Calculated properties

WC run on AuBaP (P6_3/mmc, no. 194) finished: energy of formation = -1.0 eV per atom
LC-ωPBE run on TlLiC (F-43m, no. 216) finished: calculated smallest direct gap = 3.147 eV
PET-MAD-S 1.6 (machine-learned potential) run on YScF6 (Fm-3m) (remark: without LO-TO splitting) finished: top optical phonon = 618 cm⁻¹
hybrid DFT (HSE06) run on Ga2AlAg3O6 (C2/m, no. 12), +2% strain applied along the [001] axis finished: calculated smallest direct gap = 2.472 eV
DFT (PBEsol) run on PbTiBa2O6 (Fm-3m, no. 225) finished: shear modulus (Hill average) = 85.33 GPa, Young's modulus (Hill average) = 214.7 GPa, elastic constant C11 = 267.9 GPa, elastic constant C12 = 87.68 GPa, elastic constant C44 = 82.27 GPa
DFT (PBEsol) run on geikielite (MgTiO3) (R-3), +3% biaxial strain in the (11-20) plane finished: static permittivity = 21 [experimental value: unstrained MgTiO3 (R-3): static permittivity 17]
DFT (PBEsol) run on ordered BeS0.5Se0.5 (P-4m2, no. 115), -1.6% strain applied along the [110] axis finished: energy relative to the unstrained cell = 1.476 meV/atom, uniaxial stress, positive in tension = -1.728 GPa
r2SCANh run on MgTe (Fm-3m, no. 225), +1.5% isotropic strain within the (001) plane finished: calculated smallest direct gap = 3.157 eV [experimental value: unstrained MgTe (F-43m): band gap 3.5 eV (quoted in the Experimental column of Table 1)]
r2SCAN+rVV10 run on black P (Cmce, no. 64), shear strain of +1.5% between the [100] and [001] directions finished: density of states within about 0.2 eV of the Fermi level = 0.013 states/eV per atom, energy relative to the unstrained cell = 0.870 meV/atom, shear stress = 0.942 GPa
DFT (PBEsol) run on Al2TiInSb4 (I-4, no. 82) (remark: doubtful) finished: density of states within about 0.2 eV of the Fermi level = 0.441 states/eV per atom
SG4 run on Cu3Ag2 (C2/m, no. 12) finished: density of states within about 0.2 eV of the Fermi level = 0.287 states/eV per atom
vdW-DF2 run on LuTiSbO6 (P312) finished: calculated smallest direct gap = 2.398 eV
RPA@r2SCAN run on IrNi2Ge4 (R-3m) finished: energy of formation = -0.2 eV per atom
hybrid DFT (HSE06) run on WMgSr2O6 (P-1, no. 2) finished: volume = 12 Å³ per atom
PBEsol+D3 run on BiTl (P4/mmm, no. 123) finished: density of states within about 0.4 eV of the Fermi level = 0.507 states/eV per atom
hybrid DFT (HSE06) run on CdHgSSe (P3m1) finished: mean electron mass = 0.07 electron masses
hybrid DFT (HSE06) run on Cu2PbSrO2Se2 (P3m1, no. 156) (remark: doubtful: it includes the strain energy of another functional's geometry) finished: energy of formation = -0.9 eV per atom
evGW0@r2SCAN run on KN3 (R-3m, no. 166) finished: calculated band gap = 7.4 eV
DFT (LDA) run on Bi3Sn4In4Sb (P-43m, no. 215) finished: volume = 32 Å³ per atom
DFT (r2SCAN) run on Zn3Mg2SSe4 (R3m, no. 160), +0.8% isotropic strain within the (10-10) plane finished: energy relative to the unstrained cell = 0.964 meV/atom, mean in-plane stress, positive in tension = 0.820 GPa
GLLB-SC run on PbRhTiLi (F-43m, no. 216), uniaxial ε_[001] = +1%, ε⊥ = 0 finished: calculated band gap = 1.4 eV
r2SCAN+SOC run on MgLaY (I4mm) finished: density of states within about 0.4 eV of the Fermi level = 1.150 states/eV per atom, energy of mixing from MgLa2 and MgY2 in the P4/mmm structure = 1.129 meV/atom
DD-PBE0+SOC run on ordered PbS0.25Te0.75 (R3m, no. 160) finished: calculated smallest direct gap = 1.299 eV
PET-MAD-S 1.6 (machine-learned potential) run on Ga5B3P8 (R3m, no. 160) finished: bulk modulus = 103 GPa
DFT (PBEsol) run on Na2GeBr4 (Cmmm) finished: mean electron mass = 0.54 electron masses
DD-r2SCANH run on LiO (P-6m2, no. 187) finished: calculated band gap = 6.7 eV [experimental value: LiO (P63/mmc): optical gap 3.0 eV (powder, 295 K, UV/Vis diffuse reflectance)]
DFT (PBEsol) run on L12 Pt3Zr, -1.5% isotropic strain within the (001) plane (remark: without LO-TO splitting) finished: top optical phonon = 189 cm⁻¹
RS-DDH run on orthorhombic tridymite (SiO2) (C222_1, no. 20), 3 GPa finished: calculated smallest direct gap = 10.24 eV [experimental value: SiO2 (P42/mnm) at ambient pressure: optical gap 8.75 eV (single crystal, 290 K, optical absorption threshold)]
rVV10 run on W2Mo2Te3S3Se2 (Pm) (remark: doubtful: it relaxed to a cell whose proportions differ from the given one's by over 8%) finished: volume = 22 Å³ per atom
DFT (r2SCAN) run on ScInAl2N4 (C2/m) finished: mean electron mass = 0.60 electron masses
DFT (PBEsol) run on Pb2Y5O12 (C2/m, no. 12) finished: bulk modulus = 139 GPa
hybrid DFT (HSE06) run on NiCuW2 (P4/mmm, no. 123) finished: energy of formation = 0.4 eV per atom